Simulation summary

* MgMnO2 [P4/mmm]: r²SCAN+rVV10 (remark: not the ground state) ΔHf -2.42 eV atom⁻¹
* Hg3Zn3S5Se [P3m1]: r2SCAN reciprocal of the direction-averaged inverse hole effective mass 0.253 m_0
* TaNbWRu3 [Pm]: r2SCAN average volume per atom 15.4 Å3/atom
* Pd2Cu2InSn [I4mm], (110)-plane biaxial strain: +0.8%: PET-OMAD-S (machine-learned potential) energy relative to the unstrained structure 1.367 meV per atom, mean in-plane stress σ∥ (positive = tensile) 1.585 GPa
* Mg2Zn3Se5 [I4/mmm]: r²SCAN+D3(BJ)-ATM average volume per atom 19.2 Å3/atom
* Bi2S3 [R-3c], +1.6% uniaxial strain along [0001]: HSE06 theoretical electronic band gap 1.63 eV [observed: unstrained Bi2S3 (orthorhombic, Pnma): band gap 1.3 eV]
* V3Al [Pm-3n]: HSE12 near-Fermi-level density of states (DOS, window half-width ≈ 0.2 eV) 0.543 states/eV per atom, spin polarisation near the Fermi level -63.39 %, maximum atom-resolved spin moment 0.534 Bohr magnetons
* cadmium gallium oxide [P-42m], biaxially strained by +2.4% in the (001) plane, cell otherwise fixed: r²SCAN+D4 (remark: without LO-TO splitting) highest phonon wavenumber at q = 0 (without LO–TO splitting) 667 cm⁻¹
* cubic perovskite barium zirconium oxide, +2% strain along the [001] axis, no transverse cell relaxation: GW (G₀W₀@HSE06) theoretical Eg (direct) 5.388 eV [observed: unstrained BaZrO3 (cubic perovskite, Pm-3m): smallest direct gap 4.89 eV (UV-visible transmittance)]
* LaRhBiO6 [P312]: PBEsol (remark: without LO-TO splitting) highest phonon wavenumber at q = 0 (without LO–TO splitting) 640 cm⁻¹
* K3Ta2BiO9 [P-3m1], (0001)-plane biaxial strain: +2.25%: HSE06 lattice parameter along the a axis 5.831 Å, length of lattice vector c 6.877 Å, density 6.824 g/cm³, mean distance to the closest neighbouring atom 2.174 Å, d_min(O–first shell) 1.993 Å, longest O bond length in the first coordination shell 2.099 Å
* SnCd3SSe3 [R3m], fixed SnGe3SSe3 cell: PBEsol near-Fermi-level density of states (DOS, window half-width ≈ 0.2 eV) 0.133 states/eV per atom
* BaSr2Ca2Te5 [C2/m]: PBEsol average electronic part of the relative permittivity 6.540, orientationally averaged refractive index in the long-wavelength limit 2.557
* Cu2CdSiO4 [C2/m]: PBEsol (remark: doubtful) static dielectric constant κ 10.5
* elemental rhodium [P63/mmc], (0001)-plane biaxial strain: +1%: optB88-vdW theoretical electronic band gap 0.00 eV [observed: unstrained Rh (Fm-3m): band gap 0 eV (a metal, no gap)]
* Na2LaBiSe2S2 [P2/m]: PBEsol ΔHf -1.25 eV atom⁻¹
* CaBeSe2 [Cm]: HSE12s theoretical Eg (direct) 2.844 eV
* TaNb5Si2 [P-4m2]: AM05 near-Fermi-level density of states (DOS, window half-width ≈ 0.4 eV) 1.041 states/eV per atom, alloy formation enthalpy from the Pm-3n parent compounds Nb3Si and Ta3Si 0.101 meV per atom
* CsRb2Bi [Fm-3m]: HSE12s average volume per atom 47.3 Å3/atom
* Li2Ga2S3Se [C2]: PBEsol average electronic part of the relative permittivity 5.293, orientationally averaged refractive index in the long-wavelength limit 2.301
* Hf2MnIr [I4/mmm]: r2SCAN near-Fermi-level density of states (DOS, window half-width ≈ 0.4 eV) 0.230 states/eV per atom
* BeSiB [F-43m], fixed BeAlB cell: vdW-DF2 near-Fermi-level density of states (DOS, window half-width ≈ 0.2 eV) 0.382 states/eV per atom, average band velocity magnitude at EF 9.003 10⁵ m/s, direction-averaged Drude plasma frequency 9.204 eV, orientation-averaged ρλ product 5.670 10⁻¹⁶ Ω m²
* TiAgF6 [P-1], (001)-plane biaxial strain: +0.5%: HSE06 theoretical electronic band gap 2.58 eV
* WRu2Ga [P4/mmm]: r2SCAN average volume per atom 14.1 Å3/atom